We ran r2SCAN+rVV10 on Sr substituting for Ba in BaMnCO3F2 (P63/m) (1 in 6) and found that its energy of substitution is 0.47 eV. We ran r2SCAN meta-GGA on a neutral Ni vacancy in SrNiSi (P4/nmm) (24-atom cell) and found that its average outward displacement of the defect's nearest neighbors is -0.309 Å and its maximum host-atom displacement is 0.347 Å. We ran N12-SX on a (100)-oriented surface of CsAlH2 (cesium aluminum hydride) (Cmcm) (8.9-Å-thick slab) and found that its ionization energy is 2.43 eV. We ran r2SCAN meta-GGA on ZrV19Mo4Si8 (zirconium vanadium molybdenum silicide) (I-4m2) and found that its lattice parameter a is 9.482 Å and its lattice constant c is 9.523 Å. When an antimony atom occupying a platinum lattice site (next to 6 S) in a sheet of Pt3SeS5 (1 out of 9) is calculated with vdW-DF2 (remark: doubtful), the ionization energy is 4.98 eV. When a (010)-oriented surface of Cd4ZnSe2Te3 (Imm2) (8.8-Å-thick slab) is calculated with HSE06 hybrid DFT, the ionization energy is 5.83 eV. When the (11-20) surface of Mg4Pd3Au (R-3m) (11.2 Å film) is calculated with r2SCAN meta-GGA, the work function φ is 4.11 eV. When Hf2Zr2S5Se3 (Pm) is calculated with DFT-LDA, the calculated largest E_g near the Fermi energy is 0.279 eV and the calculated HOMO-LUMO gap is 0.279 eV. When a selenium atom occupying a copper lattice site in stannite Cu2HgSnS4 (1 out of 8) is calculated with HSE06 hybrid DFT (remark: doubtful: a missing or small moment may come from starting with too little spin, or none), the calculated largest E_g near the Fermi energy is 0.875 eV and the calculated HOMO-LUMO gap is 0.000 eV. When undoped Cu2HgSnS4 (I-42m) is measured, the band gap is 0.9 eV (powder, diffuse reflectance). When the (10-10) surface of La3RhAg2In3 (P-62m) (6.5 Å film) is calculated with HSE06 hybrid DFT, the work function φ is 2.52 eV. We ran r2SCAN+D4 on a (11-20)-oriented surface of ordered AlP0.5As0.5 (R-3m) (5.4-Å-thick slab) and found that its density of electronic states g(E) within roughly 0.2 eV on either side of the Fermi level is 0.259 states/eV per atom. We ran r2SCAN meta-GGA on an arsenic atom occupying a selenium lattice site (site 2 of 3) in TiMo3S5Se3 (Cm) (1 out of 6) and found that its density of electronic states g(E) within roughly 0.4 eV on either side of the Fermi level is 0.473 states/eV per atom.